Calculated properties

formula & symmetry & experiment & method & volume per atom [A^3/atom] \\
\hline
dititanium carbide & I4$_{1}$/amd & - & PBEsol & 13.0 \\
GaAlN2 & P-4m2 & - & SevenNet-0 (machine-learned potential) & 11.2 \\
CrTaC$_{2}$ & R$\bar{3}$m & - & MACE-MPA-0 (machine-learned potential) & 9.7 \\
BiTaTe$_{4}$ & Pmn2$_{1}$ & - & PBEsol & 30.7 \\
GaAl2InO6 & R3 & - & LDA & 9.6 \\
LaLu$_{3}$Zr$_{4}$O$_{14}$ & R$\bar{3}$m & - & SevenNet-l3i5 (machine-learned potential) & 13.5 \\
NbGe2 & P6222 & - & PBE & 16.5 \\
rubidium aluminate & Fd$\bar{3}$m & volume = 15.47 Å³/atom (diffraction) & PBEsol & 16.3 \\